How well do first-principles methods describe LaOH (P4/nmm)?

### Lattice constant c
| source | value | notes |
|---|---|---|
| expt. | 5.726 Å | synchrotron X-ray powder diffraction |
| DFT-PBE | 5.725 Å | calculated |

### Lattice constant a
| source | value | notes |
|---|---|---|
| expt. | 8.076 Å | synchrotron X-ray powder diffraction |
| DFT-PBE | 8.095 Å | calculated |